Calculated properties

[DFT-HSE06] K2BaTa2O7 (space group I4/mmm): calculated VBM–CBM gap = 3.60 eV
[DFT-HSE06] YTlSe2 (space group P6_3/mmc), biaxial ε∥ = -2%, (0001) plane: calculated VBM–CBM gap = 1.79 eV
[DFT-HSE06] KCuH2 (space group I-42d): calculated VBM–CBM gap = 3.42 eV
[HSE12s] wolframite-type NiMoO4 (remark: not the ground state): calculated VBM–CBM gap = 3.82 eV [measured: band gap 1.7 eV (polycrystal, 295 K, optical reflectance edge)]
[HSE03] AgGa2Zn5 (space group I4/mmm): calculated VBM–CBM gap = 0.00 eV
[DFT-PBEsol] LiBiTi2O6 (space group Pmm2): calculated VBM–CBM gap = 2.70 eV
[HSE06+D3] α-N (space group Pa-3), at 2 GPa: calculated VBM–CBM gap = 9.12 eV [measured: N2 (Pa-3): optical gap 8.5 eV (film, 6 K, VUV absorption)]
[DFT-HSE06] Al3PAsSb (space group P3m1): calculated VBM–CBM gap = 0.88 eV
[HSE06+D3] 1T-HfSe2 (space group P-3m1), ε_[1-100] = +0.8%, uniaxial: calculated VBM–CBM gap = 1.15 eV [measured: HfSe2 (P-3m1): band gap 1.13 eV (n-type)]
[r²SCAN+D3(BJ)] Ru2Ga3 (space group I4/mmm): calculated VBM–CBM gap = 0.00 eV
[MN15] 4H-ZnS, biaxial ε∥ = +3.6%, (0001) plane: calculated VBM–CBM gap = 4.55 eV [measured: unstrained ZnS (4H, P63mc): band gap 3.85 eV]
[DFT-r2SCAN] Ba2SrO3 (space group Cmcm), under 6 GPa: calculated VBM–CBM gap = 3.03 eV